W3GeSi5 (space group Fmm2), at 5 GPa by SevenNet-0 (machine-learned potential) → average volume per atom 13.6 A^3/atom
LiICl2 (space group R-3m), at 4.5 GPa by PBE+D3(BJ) → average volume per atom 24.4 A^3/atom
ZnLi<sub>2</sub>Ge (space group F-43m, #216) by GGA-PBE → average volume per atom 14.7 A^3/atom; vs measured: volume 14.28 Å³/atom (diffraction)
TlMo<sub>3</sub>Te<sub>3</sub> (space group P6<sub>3</sub>/m, #176), -1.5% uniaxial strain along [11-20] by GGA-PBEsol → average volume per atom 24.7 A^3/atom; vs measured: unstrained TlMo3Te3 (P63/m): volume 25.20 Å³/atom (diffraction)
B1 magnesium sulfide by r²SCAN → average volume per atom 17.6 A^3/atom; vs measured: volume 17.61 Å³/atom (diffraction)
α-tungsten carbide, -0.5% biaxial strain in the (0001) plane by GGA-PBE → average volume per atom 10.5 A^3/atom; vs measured: unstrained WC (P-6m2): volume 10.32 Å³/atom (diffraction)
NiAl<sub>2</sub> (space group P-3m1, #164) by GGA-PBE → average volume per atom 13.9 A^3/atom
Mo<sub>2</sub>WHfN<sub>4</sub> (space group P3m1, #156), at 7.5 GPa by GGA-PBEsol → average volume per atom 10.0 A^3/atom
molybdenum triselenide (MoSe<sub>3</sub>) (space group Imma, #74) by GGA-PBEsol → average volume per atom 22.1 A^3/atom
ordered Ba0.5Ca0.5TiO3 (space group No. 225), +1.5% biaxial strain in the (111) plane by r2SCAN+SOC → average volume per atom 12.4 A^3/atom
germanium monosulfide (GeS) (space group R3m, #160), -1% uniaxial strain along [0001] by MACE-MPA-0 (machine-learned potential) → average volume per atom 20.9 A^3/atom; vs measured: unstrained GeS (Pnma): volume 20.48 Å³/atom (diffraction)
SnTi<sub>2</sub>PbO<sub>6</sub> (space group P4/mmm, #123) by GGA-PBEsol → average volume per atom 12.0 A^3/atom
CdZnSSe (space group P3m1) by GGA-PBEsol → average volume per atom 23.4 A^3/atom
Re<sub>2</sub>ZrHfSi<sub>2</sub> (space group P-62m, #189) by SevenNet-0 (machine-learned potential) → average volume per atom 16.1 A^3/atom
FePtNi6 (space group Cmcm) by EAM (force field) → average volume per atom 11.1 A^3/atom
Mg<sub>2</sub>SSe (space group P6<sub>3</sub>mc, #186) by GGA-PBEsol → average volume per atom 24.3 A^3/atom